First-principles data

Bi2Te3, neutral Bi-on-Te antisite (6-fold site) in a sheet, 35-atom cell
functional: PBE
work function: 5.20 eV

LaMn₂Si₂ (I4/mmm), (101) surface, 7.4-Å-thick slab
functional: BLYP
work function: 4.05 eV

Heusler TiFe₂Sn, substitutional Nb impurity at the Ti site, x_Nb = 12.5%
functional: PBEsol
unit-cell parameter a: 5.972 Å
avg. dopant–NN distance (8 neighbors): 2.586 Å
volume change per atom: 0.700 %

InGa₃P₃As (P3m1), neutral P vacancy (next to 1 Ga and 3 In), relative to the pure elements, supercell of 32 atoms
functional: PET-OMat-S (machine-learned potential)
defect formation energy: 1.84 eV

CdP₂SnS₆ (R3̄), free-standing 2D crystal, 1 ML
functional: rev-vdW-DF2
energy of cleavage: 0.26 J/m^2

CoAuAl₃ (P3m1)
functional: PET-OMat-S (machine-learned potential)
bulk modulus B: 123 GPa

Sr₂AgO₄ (I4/mmm)
functional: AM05
average volume per atom: 14.6 Å3/atom

MgGeN₂ (P3m1), (112̄0) surface, 6.4-Å-thick slab
functional: PBEsol
E_surf: 1.21 J/m^2

Ge₂SSe (Pmc2₁), free-standing 2D crystal, 3 ML
functional: r2SCAN
remark: doubtful: it includes the strain energy of another functional's geometry
energy of cleavage: 0.24 J/m^2

2H-WSSe, free-standing 2D crystal, 1 ML
functional: GLLB-SC
CBM effective mass: 0.35 m0

In₃NP₂ (P3m1)
functional: r2SCAN
average volume per atom: 22.2 Å3/atom

MnPS3 (C2/m), sheet, 2 layers
functional: PBE
remark: not the ground state
work function: 5.17 eV
experiment: MnPS3 (layered MPS3 structure, C2/m): work function 5.45 eV (few layers, 13 layers, (001) face, ARPES secondary electron cutoff)

NbMo₃S₃Se₅ (Pm)
functional: LDA
E_f: -0.90 eV per atom

InGaPAs (Pm), (010) surface, 6.1-Å-thick slab
functional: PBEsol
average nearest-neighbor distance: 2.420 Å
slab thickness between the outermost nuclei: 4.815 Å
shortest interatomic distance: 2.330 Å

HfTi₂VO₈ (Pm), neutral O vacancy (site 6 of 8), 24-atom simulation cell
functional: PBEsol
net spin magnetisation per cell: 2 μB
highest spin magnetic moment among all atomic sites: 0.682 μB

CoNiFe₁₄N₄ (I4/mmm)
functional: PBE
density: 7.367 g/cm³
average nearest-neighbor distance: 2.042 Å
unit-cell parameter a: 5.336 Å
unit-cell parameter c: 15.13 Å
average bond length from Co to its 12 closest atoms: 2.654 Å
average bond length from Ni to its 12 closest atoms: 2.655 Å